Q: What does r²SCAN+D3 give for ordered Ba<sub>0.6</sub>Sr<sub>0.4</sub>TiO<sub>3</sub> (C2/m)?
A: The formation energy is -3.47 eV/atom.

Task: estimate the r²SCAN+rVV10 result for CdEuGeSe<sub>4</sub> (Ama2).
Answer: formation energy -1.03 eV/atom

Q: What does PBEsol give for La3CuO2S3 (Pnma)?
A: The formation energy is -2.48 eV/atom.

Q: What does r²SCAN+D3 give for MnSiO3 (P21/c) (remark: D3 may have made this false)?
A: The formation energy is -2.64 eV/atom.
In the lab, MnSiO3 (P-1) shows a formation enthalpy of -302.5 kcal/mol, or -2.624 eV/atom (298 K, crystalline).

Task: estimate the r²SCANh result for InCdCsTe<sub>3</sub> (C2/c).
Answer: formation energy -0.86 eV/atom

Task: estimate the HSEsol result for NaB<sub>15</sub> (Imma).
Answer: formation energy -0.05 eV/atom

Q: What does r²SCAN+D3 give for rhombohedral KIO<sub>3</sub> (R3m)?
A: The formation energy is -1.03 eV/atom.
Experimentally, KIO3 (P1) has a formation enthalpy of -501 kJ/mol (298 K).

Task: estimate the revPBE result for AuTeI (P2<sub>1</sub>/c) (remark: it relaxed far from the starting structure).
Answer: formation energy -0.17 eV/atom

Task: estimate the optB88-vdW result for D023 HfAl3 (I4/mmm).
Answer: formation energy -0.40 eV/atom
In experiments on HfAl3 (I4/mmm), the formation enthalpy is -148 kJ/mol, or -0.3835 eV/atom (powder, 300 K, high-temperature direct drop calorimetry).

Task: estimate the r²SCAN0 result for MgCaSi<sub>2</sub>O<sub>6</sub> diopside.
Answer: formation energy -3.25 eV/atom
In the lab, it shows a formation enthalpy of -3200.5 kJ/mol (diopside, 298 K).

Task: estimate the MACE-MPA-0 (a learned potential that was trained on PBE), at its own relaxed structure and not DFT's result for MoI<sub>2</sub> (Cmce).
Answer: formation energy -0.40 eV/atom
Experiment gives it a formation enthalpy of -105 kJ/mol.

Task: estimate the r²SCAN0 result for topaz-OH (Al<sub>2</sub>SiO<sub>6</sub>H<sub>2</sub>) (Pnma).
Answer: formation energy -2.67 eV/atom

Task: estimate the PBEsol result for wolframite-type TaInO<sub>4</sub>.
Answer: formation energy -2.42 eV/atom

Task: estimate the LAK result for KSb (P2<sub>1</sub>/c).
Answer: formation energy -0.56 eV/atom
As measured, it has a formation enthalpy of -83 kJ/mol (298 K, thermochemical tables).

Q: What does SCAN give for CuLa<sub>3</sub>GeSe<sub>7</sub> (P6<sub>3</sub>)?
A: The formation energy is -1.60 eV/atom.

Task: estimate the r²SCANh result for Cu<sub>3</sub>KS<sub>2</sub> (C2/m).
Answer: formation energy -0.63 eV/atom